Computed values

Q: What does MACE-MPA-0 (machine-learned potential) give for orthorhombic VNbO4 (Cmmm) (biaxially strained by +1.2% in the (001) plane)?
A: The atomic volume is 11.8 A^3/atom.

Task: estimate the PBE+U result for orthorhombic SrCdCr4O8 (Immm).
Answer: magnetization M 0.86 μB/atom

Q: What does r²SCAN+rVV10 give for rhombohedral InScAsCl (R3m) (at 4 gigapascals)?
A: The atomic volume is 25.7 A^3/atom.

Task: estimate the r²SCAN result for Fe3Ag3Sb2 (P4mm).
Answer: magnetization M 0.98 μB/atom

Q: What does PET-MAD-S 1.6 (machine-learned potential) give for a free-standing 2D crystal of YZrCl2 (isotropic in-plane strain of +2.4%) (remark: without LO-TO splitting)?
A: The highest-frequency Γ mode without LO–TO splitting is 290 cm^-1.

Q: What does GGA-PBEsol give for a free-standing 2D crystal of HfS2?
A: The electron effective mass is 0.40 mₑ.

Task: estimate the LDA result for GeTa2C2Sn (P3m1) (-1% biaxial strain in the (0001) plane).
Answer: electronic density of states near the Fermi level (within about 0.2 eV) 0.505 states/eV per atom, elastic strain energy 2.576 meV per atom and avg. in-plane stress (+ = tension) -2.461 GPa

Task: estimate the PET-OMat-S (machine-learned potential) result for α-GeTe (R3m) (+2% biaxial strain in the (0001) plane, other dimensions held).
Answer: lowest q = 0 optical phonon frequency ν_opt (minus sign if imaginary) 90.32 cm^-1

Task: estimate the PBEsol+D3(BJ) result for rock-salt GeC (Fm-3m).
Answer: electronic density of states near the Fermi level (within about 0.2 eV) 0.406 states/eV per atom, mean Fermi speed 6.956 10⁵ m/s and total energy with respect to the P63/mmc structure 106.4 meV per atom

Q: What does LDA give for trigonal MgF2 (P3_121)?
A: The computed Eg^dir is 6.298 eV.
As measured, MgF2 (P42/mnm) has an optical gap of 11.8 eV (single crystal).

Q: What does SCAN give for tetragonal CrO (P4_2/mmc) (biaxially strained by +0.8% in the (001) plane)?
A: The magnetization M is 0.00 μB/atom.

Task: estimate the GFN1-xTB (tight binding) result for a free-standing 2D crystal of WS2 (remark: without LO-TO splitting).
Answer: highest-frequency Γ mode without LO–TO splitting 450 cm^-1

Task: estimate the r²SCAN result for orthorhombic Fe4O3F5 (Amm2).
Answer: magnetization M 0.07 μB/atom

Q: What does PET-OMat-S (machine-learned potential) give for VFeCoGe (F-43m)?
A: The atomic volume is 11.9 A^3/atom.

Q: What does MACE-MPA-0 (machine-learned potential) give for monoclinic Ta4VCr2N7 (C2/m) (remark: without LO-TO splitting)?
A: The highest-frequency Γ mode without LO–TO splitting is 540 cm^-1.

Q: What does revPBE+D3 give for monoclinic Na2CO3?
A: The computed electronic band gap is 4.16 eV.

Task: estimate the PET-OMat-S (machine-learned potential) result for monoclinic Co5Pd3 (C2/m).
Answer: ΔEf 0.08 eV per atom

Q: What does LDA give for B1 MgS?
A: The bulk modulus is 80 GPa.
Experiment gives MgS (Fm-3m) a bulk modulus of 78.9 GPa (powder, high-pressure equation of state).

Q: What does GGA-PBE give for hexagonal LaZn2B (P6_222)?
A: The mass density is 6.116 g/cm3, the mean nearest-neighbour (NN) spacing is 2.367 Å, the lattice parameter a is 5.448 Å, the cell length c is 8.888 Å and the mean bond length between the Zn site and its 2 nearest neighbours is 2.134 Å.

Task: estimate the vdW-DF-cx result for hexagonal MoN (P6_3/mmc).
Answer: electronic density of states near the Fermi level (within about 0.2 eV) 0.395 states/eV per atom

Q: What does WC give for orthorhombic CrW3C2N2 (Fmm2) (biaxially strained by -2.4% in the (001) plane)?
A: The electronic density of states near the Fermi level (within about 0.2 eV) is 0.360 states/eV per atom.

Task: estimate the MACE-MPA-0 (machine-learned potential) result for tetragonal Mn5Fe3 (I4/mmm).
Answer: atomic volume 10.8 A^3/atom

Task: estimate the PET-MAD-S 1.6 (machine-learned potential) result for trigonal ordered MgSe0.75Te0.25 (P3m1) (under uniaxial strain of +1.6% in the [1-100] direction).
Answer: elastic strain energy 0.974 meV per atom and uniaxial stress (tension positive) 0.701 GPa

Q: What does rev-vdW-DF2 give for PbSnH8 (Amm2)?
A: The electronic density of states near the Fermi level (within about 0.2 eV) is 0.154 states/eV per atom.